1. cubic Be3N2: r2SCAN meta-GGA calculated E_g (direct) 3.99 eV; vs experiment: Be3N2 (Ia-3): band gap = 3.8 eV (film, ellipsometry)